Cd2HgCl6 in Immm; HSE06@PBE; computed Eg (direct): 3.078 eV
Al4P3As in R3m; DFT (PBEsol); directionally averaged hole effective mass (harmonic mean): 0.384 m_0
trigonal Ag2Co in No. 164; SevenNet-0 (machine-learned potential) (remark: not the ground state); c44: 17.36 GPa; Hill-averaged Poisson ratio: 0.378; longitudinal wave speed cL in a polycrystal: 3.799 km/s; transverse sound velocity vt of the polycrystalline aggregate: 1.685 km/s; θD from elastic constants: 227.0 K
hexagonal BaSi2 in No. 191; SevenNet-0 (machine-learned potential) (remark: without LO-TO splitting); highest optical phonon frequency at Γ: 252 cm-1 [observed: BaSi2 (orthorhombic, Pnma): highest zone-centre phonon = 486 cm⁻¹ (film, Raman microscopy)]
orthorhombic TaScLa2O7 in No. 65; DFT (PBEsol); directionally averaged hole effective mass (harmonic mean): 1.263 m_0
hexagonal Al9CdMnMo in No. 187; PET-OMat-S (machine-learned potential); compression modulus: 73 GPa
monoclinic CoFe2Mn2 in No. 8, (001) in-plane biaxial strain of +1.2%; SevenNet-l3i5 (machine-learned potential); strain-induced change in total energy: 1.460 meV atom⁻¹; average in-plane stress (tensile positive): 1.676 GPa
monoclinic Bi2Sb2S3Te3 in No. 8, uniaxial [010] strain of +0.75%; PBE+D3(BJ); strain-induced change in total energy: 0.292 meV atom⁻¹; uniaxial stress (+ tensile, − compressive): 0.447 GPa
cubic Ga3O4 in No. 227; DFT (PBE); V/N: 11.5 A^3/atom
trigonal ZnBeSeTe in No. 156, (0001) plane strained biaxially by +1.5%, remaining dimensions unchanged; PBE+D3(BJ); strain-induced change in total energy: 4.047 meV atom⁻¹; average in-plane stress (tensile positive): 2.128 GPa
SmPr2Ni4Sn4 in Immm; DFT (PBE); ΔHf: -0.52 eV per atom
PbTe in P63/mmc, -4.5% biaxial strain in the (0001) plane; DFT (PBE) (remark: without LO-TO splitting); highest optical phonon frequency at Γ: 109 cm-1 [observed: unstrained PbTe (rocksalt, Fm-3m): highest zone-centre phonon = 31.46 cm⁻¹ (296 K, inelastic neutron scattering)]
NiAs-type MnSe in No. 194, (0001) in-plane biaxial strain of +1%; DFT (PBE) (remark: without LO-TO splitting); highest optical phonon frequency at Γ: 190 cm-1
trigonal Ga5InAs5Sb in No. 156, using the InGa5P5Sb cell parameters; HSE06 hybrid DFT; computed Eg (direct): 0.834 eV
trigonal MoSeTe in No. 164, (0001) plane strained biaxially by +3%, remaining dimensions unchanged; GW (G0W0 from PBE) (remark: doubtful); computed Eg (direct): 1.377 eV
Nb2Se5 in Pbam; DFT (PBEsol); lowest optical phonon frequency at Γ (imaginary shown as negative): -34.54 cm-1
tetragonal ordered RbCl0.8I0.2 in No. 123, pressure: 1.5 GPa; SevenNet-0+D3(BJ) (machine-learned potential); V/N: 34.9 A^3/atom
hexagonal WVSe4 in No. 187; DFT (PBE); density of electronic states g(E) within roughly 0.2 eV on either side of the Fermi level: 0.211 states/eV per atom; spin polarisation of the electronic states near the Fermi level: -34.11 %; largest local spin magnetic moment μ_spin: 1.112 Bohr magnetons
NaBSe2 in Amm2; MACE-MPA-0 (machine-learned potential); θD from elastic constants: 209.9 K
orthorhombic Sn4La3 in No. 63, uniaxial [010] strain of -0.75%; PBE+D3(BJ); density of electronic states g(E) within roughly 0.4 eV on either side of the Fermi level: 0.498 states/eV per atom
monoclinic Cr2Hg4As3I3 in No. 6, moments aligned ferromagnetically; SCAN; magnetic moment: 0.66 μB/atom
rhombohedral GaSc3O6 in No. 146; r²SCAN+D3(BJ)-ATM (remark: doubtful); me*: 0.90 m_0
monoclinic Pd2Ni3PtSi2 in No. 6; r2SCAN meta-GGA (remark: doubtful: it includes the strain energy of another functional's geometry); ΔHf: -0.45 eV per atom
trigonal MoTl2O6 in No. 162; vdW-DF-C09 (remark: doubtful); directionally averaged hole effective mass (harmonic mean): 1.264 m_0
rhombohedral Li2Na2TeSe in No. 160; DFT-LDA; compression modulus: 29 GPa
orthorhombic InLiB2C2 in No. 44; DFT (PBEsol); ΔHf: 0.04 eV per atom
β-PdBi2; vdW-DF-C09 (remark: without LO-TO splitting); highest optical phonon frequency at Γ: 108 cm-1
hexagonal Sn4Ru6YLa in No. 191; DFT (PBEsol); lattice constant a: 5.686 Å; c: 8.274 Å; density: 9.383 g/cm3; nearest-neighbor distance averaged over all atoms: 2.745 Å
orthorhombic PbAgPt in No. 74; PET-OMat-S (machine-learned potential); V/N: 20.7 A^3/atom
rhombohedral ordered Mg0.5Zn0.5Se in No. 160; DFT-LDA; me*: 0.12 m_0
tetragonal ZrFe2SrO6 in No. 123, pressure: 4 GPa; DFT (PBEsol); density of electronic states g(E) within roughly 0.2 eV on either side of the Fermi level: 0.522 states/eV per atom; spin polarisation of the electronic states near the Fermi level: -51.37 %; largest local spin magnetic moment μ_spin: 1.779 Bohr magnetons
tetragonal ordered Mg0.5Zn0.5Ag3 in No. 123; DFT (PBEsol); density of electronic states g(E) within roughly 0.2 eV on either side of the Fermi level: 0.267 states/eV per atom